PBE run on PbBi [#166] finished: theoretical density = 10.75 g/cm³, mean nearest-neighbour (NN) spacing = 3.555 Å, a = 3.555 Å, cell length c = 17.62 Å, d_min(Pb–any atom) = 3.555 Å
PBE run on Hf2Ta3WC6 [#5], +1% uniaxial deformation along [100] finished: largest C–ligand distance in the first coordination shell = 2.289 Å, mean transverse normal strain = -0.239 %
PET-OMAD-S (machine-learned potential) run on Pt, (111) plane strained biaxially by +2.4%, remaining dimensions unchanged finished: elastic strain energy = 27.52 meV atom⁻¹, average in-plane normal stress (+ tensile, − compressive) = 11.65 GPa
PET-OMat-S (machine-learned potential) run on ScHfCo2 [#221] finished: transverse elastic wave velocity in the polycrystal = 2.569 km/s, Debye temperature ΘD from the average sound velocity = 341.8 K
PBEsol run on HfSn3Se8 [#65] finished: atomic volume = 25 A^3/atom
SevenNet-0 (machine-learned potential) run on Cd3Zn5S5Se3 [#8] finished: atomic volume = 24 A^3/atom
SevenNet-l3i5 (machine-learned potential) run on SrTiO3 [#221], external pressure of 20 GPa finished: atomic volume = 11 A^3/atom; vs measured: SrTiO3 (Pm-3m) at ambient pressure: volume = 11.91 Å³/atom (diffraction)
PET-OMAD-S (machine-learned potential) run on B31 NiSi, biaxial ε∥ = +2.4%, (100) plane finished: atomic volume = 12 A^3/atom; vs measured: unstrained NiSi (Pnma): volume = 12.10 Å³/atom (diffraction)
PBE+D3(BJ) run on CsI [#225] finished: electron effective mass m* = 0.35 m₀; vs measured: CsI (CsCl type, Pm-3m): electron mass = 0.42 m_e (band mass, not polaron mass)
PBEsol run on Pt4GeSi [#26] finished: atomic volume = 15 A^3/atom
PBEsol run on ScCu2InS4 [#82], (100) plane strained biaxially by +1.5%, remaining dimensions unchanged finished: mean nearest-neighbour (NN) spacing = 2.359 Å, shortest center-to-vertex distance in the S coordination polyhedron = 2.317 Å, largest S–ligand distance in the first coordination shell = 2.494 Å
PBE+U run on ZnBi2MnO6 [#146] finished: magnetic moment = 0.3 μ_B/atom
PW91 run on MoNbN2 [#141] (remark: doubtful: it includes the strain energy of another functional's geometry) finished: E_form = -0.6 eV per atom
LDA (VWN) run on InGaS2 [#160], at the lattice parameters of InGaSe2 finished: calculated electronic band gap = 0.3 eV
rev-vdW-DF2 run on PtWSe4 [#10] finished: E_form = -0.2 eV per atom
PBEsol run on SnSe, sheet, at the lattice parameters of GeSe (remark: without LO-TO splitting) finished: ω_max(Γ) = 189 1/cm